Simulation summary

Crystal & Symmetry & Case & Method & Remark & Magnetic moment per atom [μB per atom] & measured \\
\hline
LiNi3AlO5 & C2/m & - & DFT (r2SCAN) & - & 0.00 & - \\
orthorhombic Co3Ni2Cu3Al8 intermetallic & Pmm2, #25 & - & DFT (PBEsol) & - & 0.05 & - \\
orthorhombic strontium iron oxide (Sr3Fe2O5) & Immm, #71 & +0.5% biaxial strain in the (001) plane & DFT (PBEsol) & doubtful & 0.50 & - \\
tetragonal rubidium iron germanide (Rb3Fe4Ge16) & I4/mmm, #139 & - & DFT (PBE) & - & 0.16 & - \\
rhombohedral NiFe intermetallic & R-3m, #166 & +1.6% biaxial strain in the (0001) plane & DFT (PBE) & - & 1.64 & unstrained NiFe (alloy, Fm-3m): saturation moment per atom 1.64 μB (magnetic induction) \\
PdNiAg2 & Pmmm & +0.8% biaxial strain in the (010) plane & DFT (PBEsol) & - & 0.11 & - \\
hexagonal ReSTe & P-6m2, #187 & - & LAK & - & 0.29 & - \\
triclinic sodium strontium cobalt fluoride (NaSrCoF6) & P1, #1 & - & DFT (r2SCAN) & - & 0.44 & - \\
monoclinic CdNiSi2O6 & C2/c, #15 & - & DFT (r2SCAN) & - & 0.20 & - \\
tetragonal rubidium iron hydride (RbFeH4) & P4/mmm, #123 & - & hybrid DFT (HSE06) & not the ground state & 0.00 & - \\
SrFe2P4O14 & P-1 & - & PBE+U & - & 0.00 & - \\
TiV3O8 & P2/m & +1% biaxial strain in the (001) plane & rSCAN & - & 0.25 & - \\
monoclinic tin molybdenum chloride (SnMoCl4) & P2/m, #10 & - & DFT (LDA) & - & 0.25 & - \\
tetragonal Sr3Fe2O5Br2 & I4/mmm, #139 & +1.5% biaxial strain in the (001) plane, other dimensions held & PBE+D3(BJ) & not the ground state & 0.67 & - \\
rhombohedral yttrium bismuth chromium oxide (YBiCr2O6) & R3, #146 & - & BLYP & - & 0.60 & - \\
tetragonal barium titanium manganese oxide (Ba2TiMnO6) & P4/mmm, #123 & on the lattice of Ba2ZrMnO6 & DFT (PBE) & - & 0.30 & - \\
cubic GdIn intermetallic & Pm-3m, #221 & - & DFT (r2SCAN) & - & 3.69 & - \\
hexagonal MoVS2Se2 & P-6m2, #187 & +1.5% biaxial strain in the (0001) plane, other dimensions held & DFT (LDA) & - & 0.10 & - \\
Mn2SeTe & R3m & spins alternating (0001) planes & HSEsol & - & 0.00 & - \\
LiFeS2O8 & C2/m & +1.5% biaxial strain in the (100) plane, other dimensions held & PBE+U & - & 0.42 & - \\
RbBaFeO3 & Cmce & - & PBE+U & - & 0.00 & - \\
hexagonal PdFe5 intermetallic & P-6m2, #187 & on the lattice of PdNi5 & DFT (PBEsol) & - & 2.17 & - \\
Ba2HfVO6 & P4/mmm & - & DFT (PBE) & - & 0.10 & - \\
orthorhombic FeCoNi intermetallic & Imm2, #44 & +3% biaxial strain in the (001) plane & DFT (PBEsol) & - & 1.65 & unstrained Fe0.333Co0.333Ni0.333 (alloy, Fm-3m): saturation moment per atom 1.702 μB (5 K, SQUID magnetometry) \\
cubic RuCo intermetallic & Pm-3m, #221 & - & SCAN & - & 1.24 & - \\
rhombohedral Nb3Mo3CoAg intermetallic & R3, #146 & - & WC & - & 0.16 & - \\
pyrophanite (manganese titanate) & - & -1% uniaxial strain along [0001] & PW91 & - & 0.00 & - \\
monoclinic CoPd2Au2Cu intermetallic & Pm, #6 & - & DFT (PBE) & - & 0.37 & - \\
orthorhombic CuFeSeTe & Pmm2, #25 & -0.8% biaxial strain in the (001) plane & rev-vdW-DF2 & - & 0.00 & - \\
Y2VCrO6 & P4/mmm & - & TPSS & - & 0.48 & - \\
manganese aluminate spinel & Fd-3m, #227 & - & DFT (PBE) & - & 0.00 & - \\
monoclinic MnCl2 (manganese(II) chloride) & C2/m, #12 & -3% biaxial strain in the (001) plane & DFT (r2SCAN) & - & 0.00 & - \\